RbSn₂Cl₅ in I4/mcm, #140
functional: MACE-MPA-0 (machine-learned potential)
bulk modulus: 9 GPa

SrAuP in P6̄m2, #187
functional: PET-OMat-S (machine-learned potential)
bulk modulus: 66 GPa

Zn₃NiO₄ in Cmmm, #65
functional: rigid-ion Morse (force field)
remark: not the ground state
bulk modulus: 192 GPa

MgHfAs in Fmmm, #69
functional: PET-OMat-S (machine-learned potential)
bulk modulus: 70 GPa

Ba₂CaAu in R3m, #160
functional: PET-MAD-S 1.6 (machine-learned potential)
bulk modulus: 13 GPa

Cs₂LiAlH₆ in Fm3̄m, #225
functional: DFT-PBEsol
bulk modulus: 28 GPa

MgS in Cmc21
functional: DFT-PBEsol
bulk modulus: 58 GPa
experimental value: MgS (Fm-3m): bulk modulus = 78.9 GPa (powder, high-pressure equation of state)

BaPdSeS in P2₁/m, #11
functional: DFT (r2SCAN)
bulk modulus: 40 GPa

Rh₄Al in I4/m, #87
functional: DFT-PBEsol
bulk modulus: 254 GPa

CdHg2Te3 in Cmc21
functional: Stillinger-Weber (force field)
bulk modulus: 42 GPa

CdHg₃ZnTe₅ in Imm2, #44
functional: DFT-PBEsol
bulk modulus: 43 GPa

L12 VPd₃
functional: DFT (r2SCAN)
remark: not the ground state
bulk modulus: 166 GPa
experimental value: VPd3 (I4/mmm): bulk modulus = 180.3 GPa (ultrasonic sound velocities at 10 MHz)

CoNiCu₄ in Cm, #8
functional: EAM (force field)
bulk modulus: 132 GPa

lead metastannate in R3c, #161
functional: DFT (r2SCAN)
bulk modulus: 136 GPa

Ti₄Mn₂Rh₄Au₂Al₃Ga in Fmm2, #42
functional: PET-OMat-S (machine-learned potential)
bulk modulus: 173 GPa

SrInAlGe₂ in P3m1, #156
functional: DFT-PBEsol
bulk modulus: 52 GPa